We ran HSE06+D3 on CuBTe2 [Pna21] and found that its calculated minimum direct energy gap is 1.90 eV, its calculated band gap in the presence of spin-orbit coupling is 1.54 eV, its calculated density is 6.61 g/cm^3 and its decomposition energy (negative if stable) is 116 meV/atom.

We ran HSE06 on Mg$_{16}$TeSe$_{12}$S$_3$ [P6$_3$/mmc] and found that its calculated minimum direct energy gap is 3.25 eV.

When MgAg$_2$SiSe$_4$ [I$\bar{4}$] is calculated with r2SCAN+rVV10, the calculated minimum direct energy gap is 1.69 eV.

We ran HSE06 on Cd2ZnSe3 [Pnma] and found that its calculated minimum direct energy gap is 1.90 eV and its calculated band gap in the presence of spin-orbit coupling is 1.76 eV. Measurements on Cd2ZnSe3 (alloy, P63mc) find a band gap of 1.99 eV (295 K, photoluminescence).

We ran HSE06 on SrSi$_6$N$_8$ [Imm2] and found that its calculated minimum direct energy gap is 4.87 eV and its calculated band gap in the presence of spin-orbit coupling is 4.46 eV. Experiment gives it a band gap of 3.6 eV (powder, diffuse reflectance edge).

When BaTa2O6 [P4/mmm] is calculated with HSE06, the calculated minimum direct energy gap is 4.01 eV and the calculated band gap in the presence of spin-orbit coupling is 3.61 eV. In the lab, BaTa2O6 (orthorhombic) shows a band gap of 4.1 eV. In the lab, BaTa2O6 (tetragonal, P4/mbm) shows a band gap of 3.8 eV.

When Mg4Zn2As2Te3 [R-3m] is calculated with HSE06, the calculated minimum direct energy gap is 1.69 eV.

When K2Mo2O7 [C2/m] is calculated with HSE06, the calculated minimum direct energy gap is 5.56 eV and the calculated band gap in the presence of spin-orbit coupling is 5.50 eV.

We ran HSE06 on Li$_2$Si$_4$O$_9$ [P2$_1$/c] and found that its calculated minimum direct energy gap is 7.35 eV.

When Ta2O3(OH)4·5H2O [C2] is calculated with HSE06, the calculated minimum direct energy gap is 5.46 eV.

We ran HSE06 on CaZn3O4 [Pmn21] and found that its calculated minimum direct energy gap is 3.21 eV, its calculated density is 4.75 g/cm^3 and its decomposition energy (negative if stable) is 35 meV/atom.

When AsTe$_3$ [R$\bar{3}$m] is calculated with HSE06, the calculated minimum direct energy gap is 0.37 eV and the calculated band gap in the presence of spin-orbit coupling is 0.00 eV.